Simulation summary

Calculations on tetragonal K4RuO4 [I4/m] with r²SCAN+rVV10 yield a volume per atom of 18 Å3/atom.
Calculations on hexagonal Zr4SiC2 [P6_3/mmc] with r2SCAN meta-GGA yield a volume per atom of 17 Å3/atom.
Calculations on tetragonal LaMgBi2 [P4/nmm] with DFT (PBEsol) yield a volume per atom of 29 Å3/atom.
When CaMg2Bi2 (P-3m1) is measured, the volume is 29.57 Å³/atom (173 K, diffraction). With r2SCAN meta-GGA, we obtain for trigonal CaMg2Bi2 [P-3m1] a volume per atom of 30 Å3/atom.
With r2SCAN meta-GGA, we obtain for orthorhombic Fe5Co [Cmmm] a volume per atom of 12 Å3/atom.
With r2SCAN meta-GGA, we obtain for Cu2ZnIn2S5 [Cm] a volume per atom of 21 Å3/atom.
Measurements on Ag3FeV2O8 (C2/c) find a volume of 12.84 Å³/atom (293 K, diffraction). Calculations on Ag3FeV2O8 [C2/c] with r²SCAN+U yield a volume per atom of 13 Å3/atom.
Measurements on Lu2MgS4 (Fd-3m) find a volume of 23.44 Å³/atom (diffraction). With r2SCAN meta-GGA, we obtain for Lu2MgS4 [Fd-3m] a volume per atom of 23 Å3/atom.
In the lab, PdSbTe (P213) shows a volume of 23.27 Å³/atom (diffraction). With r²SCAN+rVV10, we obtain for PdSbTe [P213] a volume per atom of 24 Å3/atom.
Calculations on tetragonal Ti3Ni2In [P4/mmm] with r2SCAN meta-GGA yield a volume per atom of 15 Å3/atom.
Calculations on trigonal Ti6ON2 [P-31m] with r2SCAN meta-GGA yield a volume per atom of 12 Å3/atom.
Calculations on monoclinic MgRhCd [P2_1/c] with r2SCAN meta-GGA yield a volume per atom of 17 Å3/atom.